compound  symmetry  case  method  remark  result  observed
Ni3Rh  Pm-3m  -  DFT-PBEsol  -  lattice parameter a 3.561 Å; volumetric mass density 10.26 g/cm^3; ⟨d_NN⟩ 2.518 Å; minimum interatomic distance 2.518 Å  -
GeSi2Ti3Zr3  P31m  neutral zirconium-site vacancy (VZr), pure-element reservoirs, 27-atom supercell  DFT-PBEsol  -  E_form 4.68 eV  -
Cl2Cu2O5Te2  P-4  bromine substituting for chlorine (BrCl), 1-in-8 replacement  DFT-PBEsol  not the ground state  cell spin magnetic moment 8 Bohr magnetons; largest on-site spin moment 0.581 Bohr magnetons  -
fcc platinum  -  (111)-oriented surface, film 9.0 angstroms in thickness  TM  -  calculated band gap 0.00 eV  bulk Pt (Fm-3m): band gap 0 eV (a metal, no gap)